## ordered Na₀.₇₅Li₀.₂₅S (P3m1)
PBEsol+D3(BJ) results
volume: 19.3 Å³/atom

## ordered Sn₀.₅Ge₀.₅O₂ (P2/c), biaxially strained by +2% in the (001) plane
rigid-ion Morse (force field) results
volume: 10.8 Å³/atom

## Pb₂HfTiO₆ (Amm2)
MACE-MPA-0 (machine-learned potential) results
volume: 14.0 Å³/atom

## K₂TaNbO₆ (P4/mmm), biaxially strained by +0.5% in the (110) plane
DFT (PBEsol) results
volume: 12.8 Å³/atom

## YPt₃B (R3̄m)
r2SCAN meta-GGA results
volume: 16.1 Å³/atom

## ordered NiGe₀.₃₇₅Si₀.₆₂₅ (Pm)
DFT (PBEsol) results
volume: 12.3 Å³/atom

## ordered Si₀.₅Ge₀.₁₂₅Sn₀.₃₇₅ (P2), biaxially strained by -1% in the (001) plane
MACE-MPA-0 (machine-learned potential) results
volume: 25.7 Å³/atom

## Cu₃Ti₄O₁₂ (Im3̄)
DFT (PBEsol) results
volume: 10.3 Å³/atom

## ordered Sn₀.₁₂₅Ge₀.₁₂₅Si₀.₇₅ (Pm), ε_[010] = +1.5%, uniaxial
DFT (PBEsol) results
volume: 22.1 Å³/atom

## Y3Sc4N7 (C2/m), C2/m order with 52% unlike pairs
r2SCAN meta-GGA results
volume: 12.9 Å³/atom

## Ru₆PdNiSi₄ (Pm), biaxially strained by -1.5% in the (001) plane
MACE-MPA-0 (machine-learned potential) results
volume: 12.9 Å³/atom

## LaLi (Pm-3m)
DFT (PBEsol) results
volume: 27.8 Å³/atom

## PtCu₃Sn₄ (P2/m), biaxially strained by -2% in the (010) plane
PET-OMat-S (machine-learned potential) results
volume: 19.5 Å³/atom

## HfSiO₄ (R3̄m)
MACE-MPA-0 (machine-learned potential) results
volume: 22.9 Å³/atom
lab value: HfSiO4 (I41/amd): volume = 10.73 Å³/atom (diffraction)

## Ba2HfTiO6 (P4/mmm), at 8 GPa
DFT (PBE) results
volume: 13.3 Å³/atom

## KO₄Br (I4₁/a)
PET-OMAD-S (machine-learned potential) results
volume: 16.6 Å³/atom
lab value: KO4Br (Pnma): volume = 16.50 Å³/atom (diffraction)

## CuInSn₂O₆ (Pmm2), ε_[001] = +2.4%, uniaxial
MACE-MPA-0 (machine-learned potential) results
volume: 14.8 Å³/atom

## Cr₂CN (R3̄m), non-spin-polarized
DFT-LDA results
volume: 7.9 Å³/atom

## TiTaNbC3 (I4mm)
DFT-LDA results
volume: 10.4 Å³/atom

## HgZn2SeTe2 (P3m1)
DFT (PBEsol) results
volume: 28.1 Å³/atom

## W₃Ti₂ (I4/mmm)
DFT (PBEsol) results
volume: 15.8 Å³/atom

## PdAuAg₂ (Pmm2)
DFT (PBEsol) results
volume: 16.1 Å³/atom

## TaNb₂P₃ (I4/mmm)
DFT (PBEsol) results
volume: 15.9 Å³/atom

## HfTi₆C₇ (R3̄m), at 8 gigapascals
DFT (PBE) results
volume: 10.2 Å³/atom

## W2MoSi4Ge2 (C2)
DFT-LDA results
volume: 13.7 Å³/atom

## Ba₃TaTi₂O₉ (P4/mmm), biaxially strained by +2% in the (001) plane
r2SCAN meta-GGA results
volume: 13.5 Å³/atom

## Ga₅AlP₆ (P3m1)
DFT (PBEsol) results
volume: 20.1 Å³/atom

## ordered LaCl₁.₅Br₁.₅ (Pm)
PET-MAD-S 1.6 (machine-learned potential) results
volume: 29.1 Å³/atom

## Fe5Mn (P-3m1)
MACE-MPA-0 (machine-learned potential) results
volume: 10.7 Å³/atom

## beta′-AgZn
DFT (PBEsol) results
volume: 15.1 Å³/atom
lab value: volume = 15.72 Å³/atom (diffraction)

## Hf₂CN (R3̄m)
CHGNet 0.3.0 (machine-learned potential) results
volume: 12.1 Å³/atom

## TiO₂-II (Pbcn), ε_[001] = -1%, uniaxial
DFT-LDA results
volume: 9.9 Å³/atom
lab value: unstrained TiO2 (P42/mnm): volume = 10.40 Å³/atom (diffraction)